First-principles data

crystal	space group	system	method	remark	result	measured
BaIn6Zn	P4/mmm	-	DFT (PBEsol)	-	density of states within about 0.2 eV of the Fermi energy 0.299 states/eV per atom	-
CoCu4Sn7	Cmm2	-	DFT (PBEsol)	-	density of states within about 0.4 eV of the Fermi energy 0.505 states/eV per atom	-
Ag5Al3	P3m1	-	DFT (PBEsol)	-	modulus of rigidity (Hill average) 34.09 GPa; VRH-averaged elastic modulus E 92.48 GPa; C11 148.5 GPa; C12 93.59 GPa; C13 73.77 GPa; C33 189.8 GPa	-
ClMnMoS4	P4/nmm	-	rVV10	-	V/N 25.0 Å³/atom	-
AgAsSe	P21/m	-	SevenNet-0 (machine-learned potential)	doubtful: it relaxed to a cell whose proportions differ from the given one's by over 8%	modulus of rigidity (Hill average) 11.04 GPa; VRH-averaged elastic modulus E 30.66 GPa; ν_H 0.388; longitudinal acoustic velocity (polycrystalline average) 3.069 km/s; transverse acoustic velocity v_T in polycrystalline form 1.311 km/s; elastic Debye temperature θ_D 156.1 K	-
Bi2MnSr	I-4m2	P = 1.5 GPa	rVV10	-	max. atomic spin moment m_s 3.603 μ_B	Bi2MnSr (I4/mmm): ordered moment 3.75 μB (for Mn, at 10 K, by neutron diffraction, on a single crystal)
Ga3Pt5	Pbam	-	r2SCAN meta-GGA	-	calculated electronic band gap 0.00 eV	-
Cl3LiNa2O3W	R3	-	DFT (PBEsol)	doubtful	harmonic average of the effective mass of holes over crystal directions 1.129 mₑ	-
Hf4STe	Pmma	-	r2SCAN meta-GGA	-	theoretical density 11.24 g/cm3; average nearest-neighbor distance 2.748 Å	-
delafossite CuO2Sc	R-3m	biaxially strained by +3% in the (0001) plane	DFT (PBEsol)	-	energy relative to the unstrained structure 14.20 meV per atom; mean in-plane stress σ_∥ (positive = tensile) 6.260 GPa	-
BiInO3	Pna21	-	DFT (PBEsol)	-	V/N 14.0 Å³/atom	volume 13.99 Å³/atom (diffraction)
CaP2Pd4Si2Y	P4mm	+3% [110] uniaxial strain, lateral dimensions fixed	PET-OMat-S (machine-learned potential)	-	energy relative to the unstrained structure 6.358 meV per atom; σ_uniaxial (tensile > 0) 3.752 GPa	-
MoPReSb3	Cm	-	DFT (PBEsol)	-	density of states within about 0.2 eV of the Fermi energy 0.488 states/eV per atom	-
AuCs4O2RbTe	P4/mmm	cell parameters taken from Cs4RbAuO2Se	rSCAN	doubtful	harmonic average of the effective mass of holes over crystal directions 1.733 mₑ	-
Br4Rb2S	I4/mmm	[100], [001] shear strain component = +4.5%	evGW@r²SCAN	-	calculated E_g (direct) 5.184 eV	-
AlF6Ni	R-3	-	r2SCAN meta-GGA	-	max. atomic spin moment m_s 2.213 μ_B	-
InNi4Pt	P-6m2	-	DFT-LDA	doubtful: the smearing may have much effect on the result	magnetic moment per atom 0.00 μB/atom	-
Ca6IrO	P-31m	-	DFT (PBEsol)	-	lowest zone-center optical phonon frequency (negative if imaginary) 60.82 cm-1	-
SSe9Sn3V2	P3m1	-	rev-vdW-DF2	-	V/N 23.4 Å³/atom	-
Pd12Ta	Im-3	-	DFT (PBEsol)	-	K_0 188 GPa	-
Ag8P2Sb	C2/m	-	PET-OMat-S (machine-learned potential)	-	V/N 19.2 Å³/atom	-
MgS3Sr2	P-3m1	-	HSE06+BSE	-	RI at 589 nm (incl. excitons) 2.428	-
IrMnO4	P2/m	biaxially strained by -2% in the (100) plane	r2SCAN meta-GGA	doubtful	magnetic moment per atom 0.34 μB/atom	-
HgPb5S4Se2	P-6m2	-	SevenNet-0 (machine-learned potential)	-	V/N 34.0 Å³/atom	-
AgCs3K2Sb2	R-3m	-	HSE06 hybrid DFT	-	ΔE_f -0.47 eV per atom	-
SrZrO3	Cmcm	-	DFT-LDA	-	calculated electronic band gap 3.39 eV	-
Ir4S3Sb4Te	R3	-	revPBE0	-	calculated electronic band gap 2.55 eV	-
CoFeSi	P63/mmc	-	DFT (PBEsol)	-	theoretical density 7.430 g/cm3; average nearest-neighbor distance 2.309 Å; a-axis length 3.904 Å; c 4.838 Å; average Si-site bond length (11 nearest neighbors) 2.450 Å	-
HgIn4Pd	R-3m	-	DFT (PBEsol)	-	density of states within about 0.4 eV of the Fermi energy 0.356 states/eV per atom; energy difference ΔE with respect to the P4/mmm ordered configuration 0.803 meV per atom	-
Ru2Co3Ni	Pm	at 1.5 GPa	r2SCAN meta-GGA	-	density of states within about 0.4 eV of the Fermi energy 1.027 states/eV per atom; spin polarization around the Fermi energy -27.08 %; max. atomic spin moment m_s 1.929 μ_B	-
C2CrIn2Zr3	P3m1	-	SevenNet-l3i5 (machine-learned potential)	-	C44 40.42 GPa; ν_H 0.313; longitudinal acoustic velocity (polycrystalline average) 5.101 km/s; transverse acoustic velocity v_T in polycrystalline form 2.659 km/s; elastic Debye temperature θ_D 343.4 K	-
CoIrTi4	P4/mmm	-	DFT (PBEsol)	doubtful	max. atomic spin moment m_s 0.303 μ_B	-